First-principles data

Formula  Symmetry  Theory  Result  expt.
orthorhombic CaTiO3  Pnma  r2SCAN meta-GGA  separation between the STH level and the top of the valence band 1.36 eV; EST (hole) 0.472 eV  -
trigonal Cu4MnTe4  No. 164  r2SCAN+rVV10  largest site-resolved magnetic moment 4.34 μ_B; Js 0.00 T; absolute spin polarisation at the Fermi level 0.00 %; energy advantage of parallel spin alignment over the best alternative arrangement -4 meV per magnetic atom  -
orthorhombic Ba2InSbSe5  No. 36  HSE06 hybrid DFT  theoretical Eg 1.48 eV  band gap 1.92 eV (powder)
tetragonal Cd5OS4  No. 119  HSE06 hybrid DFT  theoretical Eg 1.80 eV  -